Computed values

At the PBE+D3(BJ) level, tetragonal As2Pd in I4/mmm shows an atomic volume of 17.0 Å^3/atom. In experiments on As2Pd (Pa-3), the volume is 17.87 Å³/atom (diffraction).
According to DFT-r2SCAN, Li4Zn2SiGeO8 in Pm (remark: doubtful: it includes the strain energy of another functional's geometry) has a formation energy of -2.27 eV/atom.
At the DFT-PBE level, trigonal CdZnO2 in P3m1 shows an isotropic shear modulus μ (Hill approximation) of 25.13 GPa, a Young's modulus E in the Hill approximation of 69.68 GPa, an elastic stiffness constant C11 of 130.4 GPa, an elastic stiffness constant C12 of 79.96 GPa, an elastic stiffness constant C13 of 82.42 GPa and an elastic stiffness constant C33 of 178.3 GPa.
At the DFT-PBEsol level, monoclinic Ti2Ni2GeSi in P2_1/m (remark: doubtful: the average over energy may be far from the value at the Fermi level itself, and can even change the other way) shows a density of states within about 0.4 eV of the Fermi energy of 0.539 states/eV per atom.
At the DFT-PBEsol level, tetragonal Mg2CdZnO4 in P4/mmm shows a B0 of 160 GPa.
At the LAK level, tetragonal VTaO4 in I-4m2 shows a density of states within about 0.2 eV of the Fermi energy of 0.059 states/eV per atom, a spin polarization near the Fermi level of 99.70 % and a maximum spin magnetic moment on a single atom of 1.885 μ_B.
According to DFT (LDA), rhombohedral B2NP in R3m (remark: doubtful: the gap is so narrow that the bands may be inverted) has an effective mass of electrons of 0.40 m₀.
According to DFT-PBEsol, hexagonal MnNi3 in P-6m2 has a volumetric mass density of 9.274 g cm⁻³, a nearest-neighbor distance averaged over all atoms of 2.421 Å, an a-axis lattice constant of 2.447 Å, a lattice parameter c of 7.975 Å and a Ni-site bond length averaged over the 12 nearest neighbours of 2.451 Å.